First-principles data

* trigonal SnGe3C2 [P3m1, no. 156], at p = 7.5 GPa: PET-MAD-S 1.6 (machine-learned potential) lowest optical phonon at the zone centre (negative if imaginary) 81.16 cm⁻¹
* cubic FeIr7 [Fm-3m, no. 225], at p = 5 GPa: HISS (remark: not the ground state) calculated band gap 0.00 eV
* cubic AcSCl [F-43m, no. 216], +1% (111) biaxial strain, out-of-plane dimension fixed: BEEF-vdW lowest optical phonon at the zone centre (negative if imaginary) 135.1 cm⁻¹
* InSb-IV [Cmcm, no. 63]: optPBE-vdW density of states within about 0.4 eV of the Fermi level 0.435 states/eV per atom
* Hf2PbC MAX phase, (0001)-plane biaxial strain: +0.75%: r²SCAN volume 18.1 Å³ per atom
* monoclinic Sb2Sc2Se3STe2 [Cm, no. 8]: r2SCAN+D3(BJ) volume 27.5 Å³ per atom
* rhombohedral Mg4CdTe5 [R3m, no. 160]: LDA formation energy -0.73 eV per atom
* cubic ScZrMn4 [F-43m, no. 216]: SevenNet-l3i5 (machine-learned potential) longitudinal speed of sound in a polycrystal 5.547 km/s, transverse speed of sound in a polycrystal 2.081 km/s, elastic Debye temperature 289.6 K
* cubic NbAgCo4 [F-43m, no. 216]: LDA (remark: doubtful) net magnetic moment 0.39 μB per atom
* Ta2MoWS8 [P1]: r2SCAN+D3(BJ) volume 18.5 Å³ per atom
* rhombohedral RbNa2YCl6 [R3, no. 146]: HSE06 calculated smallest direct gap 6.857 eV
* orthorhombic MgZn2O3 [Imm2, no. 44]: HSE06 calculated smallest direct gap 3.192 eV [observed: MgZn2O3 (alloy, P63mc): band gap = 3.99 eV (film, optical transmission)]
* Ag2ZnPbS4 [I-4], -0.5% biaxial strain in the (001) plane: PBEsol energy relative to the unstrained cell 0.186 meV/atom, mean in-plane stress, positive in tension -0.259 GPa
* orthorhombic Rb3AgI2 [Immm, no. 71]: PET-MAD-S 1.6 (machine-learned potential) (remark: without LO-TO splitting) highest zone-center phonon frequency 82 cm⁻¹
* Ca2Ti2SnSiO10 [C2]: HSE06 calculated band gap 4.35 eV
* cubic ZrAl3, at p = 3 GPa: r²SCAN lowest optical phonon at the zone centre (negative if imaginary) 228.5 cm⁻¹
* SiGe5 [P-4m2]: SOGGA calculated band gap 0.21 eV
* B5N4As [Imm2]: GFN1-xTB (tight binding) shear modulus (Hill average) 248.8 GPa, Young's modulus (Hill average) 583.6 GPa, Poisson's ratio (Hill average) 0.173, Vickers hardness (empirical estimate) 37.57 GPa, longitudinal speed of sound in a polycrystal 12.19 km/s
* orthorhombic RhPt2Zn [Cmmm, no. 65], (001)-plane biaxial strain: -4.5%: PET-OMat-S (machine-learned potential) energy relative to the unstrained cell 71.40 meV/atom, mean in-plane stress, positive in tension -16.80 GPa
* orthorhombic SiC [Imm2, no. 44], (010)-plane biaxial strain: +2.25%: CHGNet 0.3.0 (machine-learned potential) energy relative to the unstrained cell 12.37 meV/atom, mean in-plane stress, positive in tension 7.569 GPa
* orthorhombic La2Pt4ZnAg3 [C222, no. 21], (100)-plane biaxial strain: +1%: PBEsol density of states within about 0.2 eV of the Fermi level 0.369 states/eV per atom, energy relative to the unstrained cell 2.307 meV/atom, mean in-plane stress, positive in tension 1.843 GPa
* tetragonal FeCo4Al3 [P4/mmm, no. 123], with the lattice vectors of FeCo4Ga3: PBEsol calculated band gap 0.00 eV
* β-HgS: LDA+SOC volume 24.3 Å³ per atom [observed: volume = 25.05 Å³/atom (diffraction)]
* tetragonal GeS2 [I-42d, no. 122]: HISS volume 24.0 Å³ per atom [observed: volume = 22.88 Å³/atom (diffraction)]
* orthorhombic Ir6Zn3ZrAl2 [Immm, no. 71], +1.5% (100) biaxial strain, out-of-plane dimension fixed: PET-OMat-S (machine-learned potential) (remark: without LO-TO splitting) highest zone-center phonon frequency 287 cm⁻¹
* hexagonal SrPtAs [P63/mmc, no. 194]: rSCAN volume 23.8 Å³ per atom
* orthorhombic Ga2AlSb2As [Imm2, no. 44]: PBEsol (remark: without LO-TO splitting) highest zone-center phonon frequency 325 cm⁻¹
* tetragonal AgCuAl2S4 [I-42m, no. 121]: r2SCAN+rVV10 hole mass (harmonic mean over directions) 0.689 m_e
* orthorhombic Cs2PtCl2Br2 [Pmm2, no. 25], (001)-plane biaxial strain: -2%: r²SCAN volume 38.8 Å³ per atom
* hexagonal HfZr2 [P6/mmm, no. 191]: HISS (remark: without LO-TO splitting) highest zone-center phonon frequency 155 cm⁻¹
* Ga3BNAs3 [Amm2]: PET-OMAD-S (machine-learned potential) volume 17.2 Å³ per atom
* rhombohedral La2Rh3Zn [R-3m, no. 166]: PBEsol bulk modulus 127 GPa